Calculated properties

According to PET-OMat-S (machine-learned potential), CuAuO2 (space group R-3m) (at p = 2 GPa) has a volume of 12.0 Å³/atom.
According to GFN1-xTB (tight binding), SnSi3CGe3 (space group Cm) has a volume of 20.1 Å³/atom.
According to PET-OMAD-S (machine-learned potential), CdSb (space group Pbca) (ε_biax = -1% in the (010) plane) has a volume of 28.0 Å³/atom. In the lab, unstrained CdSb (Pbca) shows a volume of 28.46 Å³/atom (diffraction).
At the PET-MAD-S 1.6 (machine-learned potential) level, Cu2Cd2N (space group P4/mmm) (at p = 1.5 GPa) shows a volume of 14.8 Å³/atom.
At the DFT-PBE level, ordered GaAs0.75Sb0.25 (space group Pmm2) shows a volume of 25.4 Å³/atom.
At the DFT-PBEsol level, BaSrZr2O6 (space group Amm2) (-3% biaxial strain in the (100) plane) shows a volume of 13.8 Å³/atom.
At the DFT-PBE level, γ-CuBr (space group F-43m) (ε_biax = -1% in the (111) plane) shows a volume of 23.1 Å³/atom. When unstrained CuBr (F-43m) is measured, the volume is 23.09 Å³/atom (diffraction).
According to DFT-r2SCAN, ordered In0.5Al0.5N (space group P-6m2) has a volume of 12.6 Å³/atom.
At the DFT-PBEsol level, CuPt-ordered InP0.5As0.5 shows a volume of 26.8 Å³/atom.
According to GFN1-xTB (tight binding), NbWMoS6 (space group Cm) (+3% biaxial strain in the (010) plane) has a volume of 17.6 Å³/atom.
According to DFT (LDA), AsTe (space group Fm-3m) (+0.5% biaxial strain in the (001) plane) has a volume of 24.6 Å³/atom.
According to DFT-r2SCAN, ordered MgS0.5Se0.25Te0.25 (space group P3m1) has a volume of 26.0 Å³/atom.
According to PET-MAD-S 1.6 (machine-learned potential), Ba2BiNbO6 (space group P4/mmm) (at p = 12 GPa) has a volume of 14.4 Å³/atom.
At the DFT-PBE level, Ca2Ru2N3F3 (space group Fmm2) shows a volume of 18.0 Å³/atom.
At the DFT-PBEsol level, GaSb3SeTe5 (space group Imm2) shows a volume of 28.7 Å³/atom.
At the rev-vdW-DF2 level, CrOCl (space group P2/c) shows a volume of 15.6 Å³/atom.
According to DFT-PBEsol, hcp Sn has a volume of 26.1 Å³/atom. As measured, Sn (I41/amd) has a volume of 27.05 Å³/atom (diffraction).
At the PET-MAD-S 1.6 (machine-learned potential) level, MgZn (space group Pm-3m) (at 7.5 GPa) shows a volume of 15.5 Å³/atom.
At the DFT-PBEsol level, Ga3Al5N3As5 (space group Cm) (ε_biax = +1% in the (100) plane) shows a volume of 18.7 Å³/atom.
According to PBE+U, CoZnO2 (space group P3m1) (spins ferromagnetic) has a volume of 12.4 Å³/atom.
According to DFT-PBEsol, AlB2-type NbB2 (space group P6/mmm) has a volume of 9.1 Å³/atom.
At the Stillinger-Weber (force field) level, Cd3SSeTe (space group Cm) (Cm order with 57% unlike pairs) shows a volume of 28.6 Å³/atom.
At the PET-MAD-S 1.6+D3(BJ) (machine-learned potential) level, ordered Hf0.5Zr0.5S2 (space group P-3m1) (ε_biax = +1.2% in the (0001) plane) shows a volume of 22.9 Å³/atom.
According to PET-OMAD-S (machine-learned potential), Sn4GeSi7 (space group Pm) (ε_biax = -3% in the (001) plane) has a volume of 23.5 Å³/atom.
According to PBE+D3(BJ), HfPtSe4 (space group P2/m) (ε_biax = -1.6% in the (100) plane) has a volume of 22.0 Å³/atom.
According to DFT-PBE, LiCu3O2 (space group R-3m) has a volume of 13.2 Å³/atom.
At the DFT-r2SCAN level, SnBiSbSe4 (space group R3m) shows a volume of 27.3 Å³/atom.
At the DFT-PBEsol level, aragonite-type LaBO3 (at p = 6 GPa) shows a volume of 11.5 Å³/atom. Experimentally, LaBO3 (Pnma) at ambient pressure has a volume of 12.52 Å³/atom (diffraction).
At the PBE+D3(BJ) level, Sn2S3Se (space group Cm) (Cm order) shows a volume of 23.2 Å³/atom.
At the DFT-PBEsol level, ScCu2GaO4 (space group P-3m1) ([0001] axis strained uniaxially by -1.6%) shows a volume of 11.7 Å³/atom.
According to r2SCAN+D3(BJ), PbSnP2 (space group R3m) has a volume of 30.9 Å³/atom.
According to DFT-PBEsol, Sr2HfSnO6 (space group P4/mbm) has a volume of 13.4 Å³/atom.